DFT results

crystal; symmetry; case; functional; result; observed
half-Heusler TiRhSb; F-43m; -; PBEsol; "harmonic mean of the directional hole effective masses 0.694 m_e; Voigt–Reuss–Hill shear modulus 60.75 GPa; polycrystalline Young's modulus (Hill) 161.5 GPa; elastic stiffness c11 230.2 GPa; elastic stiffness c12 121.2 GPa"; -
Y4Ga2O; I4/mmm; -; MACE-MPA-0 (machine-learned potential); lowest ω_opt(Γ) (< 0 if imaginary) 70.69 1/cm; -
2H-SiC; P6_3mc; -; PBEsol; "lowest ω_opt(Γ) (< 0 if imaginary) 253.4 1/cm; mean κ_lat (T = 300 K) 495.1 W/mK; in-plane (⊥ c) lattice thermal conductivity at 300 K 517.5 W/mK; c-axis phonon thermal conductivity κph at T = 300 K 450.2 W/mK; directionally averaged lattice thermal conductivity at 300 K without isotope scattering 560.0 W/mK"; "SiC (4H, P63mc): thermal conductivity 345 W/(m K) (single crystal, along c, 300 K, semi-insulating); SiC (hexagonal α, P63mc): thermal conductivity 490 W/(m K) (single crystal, in the basal plane, 298 K); SiC (phase not stated): thermal conductivity 4.9 W/(cm K) (approximate)"
TiTaGe; I4/mmm; -; vdW-DF-C09; density of states within about 0.2 eV of the Fermi energy 0.566 states/eV per atom; -
Rb2InSbI6; R3; at a pressure of 1 GPa; PBEsol; V/N 42.1 Å3/atom; -
CdGeBi2; I-42d; lattice fixed to that of CdPbBi2; r2SCAN; density of states within about 0.2 eV of the Fermi energy 0.136 states/eV per atom; -
Sr3Ag2Zn2P4; P-3m1; -; PBEsol; compression modulus 66 GPa; -
HgCd5S3Se3; P3m1; -; r2SCAN; effective mass of electrons 0.10 m_e; -
ordered P2Se0.5S0.5; P-1; -; LDA; "E_mix (ref. P2Se and P2S, both P21/m) -1.700 meV atom⁻¹; frequency of the highest optical mode at Γ in the computed cell 471.5 1/cm"; -
Hf2SnSSe5; Cm; under uniaxial strain of +3% in the [010] direction, other dimensions fixed; rVV10; "strain energy 7.141 meV atom⁻¹; uniaxial stress σ (positive in tension) 2.858 GPa"; -
CsZnTlF4; I4mm; +1% uniaxial strain along [001]; PBEsol; V/N 18.1 Å3/atom; -
TiMoSi; P-62m; -; PBEsol; V/N 14.7 Å3/atom; -
LiBa2CuP2; P-6m2; -; r2SCAN; V/N 24.3 Å3/atom; -
CaVNiSb2; F222; -; PET-OMat-S (machine-learned potential); frequency of the highest optical mode at Γ in the computed cell 268.8 1/cm; -
Sn2GeSiO8; Imm2; -; PBEsol; "vt (polycrystal) 3.970 km s⁻¹; ΘD (elastic) 604.4 K"; -
LaY2Al9; R-3m; -; r2SCAN; density of states within about 0.4 eV of the Fermi energy 0.466 states/eV per atom; -
Zn2P2Se5S; P1; -; evGW0@PBEsol; calculated Eg 2.52 eV; -
WCu3; Pm-3m; -; HSE03; "density of states within about 0.2 eV of the Fermi energy 0.617 states/eV per atom; spin polarization near the Fermi level -60.66 %; largest local magnetic moment (spin contribution) 1.298 μB"; -
CaPtGe; Imm2; at 4.5 GPa; HSEsol; V/N 18.5 Å3/atom; CaPtGe (Pnma) at ambient pressure: volume 19.59 Å³/atom (diffraction)
TaTi3Ge2; I4mm; -; optB88-vdW; V/N 16.4 Å3/atom; -
MgZn4Se4Te; Imm2; -; PBE0; calculated Eg 2.71 eV; -
SnHfSiGeO7; P1; -; r2SCAN; "one-third of the trace of the high-frequency dielectric tensor 3.961; polarization-averaged long-wavelength refractive index 1.990"; -
Y3CoAl3Si2; P-62m; -; r2SCAN; formation energy from the elements -0.74 eV atom⁻¹; -
Ba6SeSTe4; C2/m; -; r2SCAN; static relative permittivity 12.3; -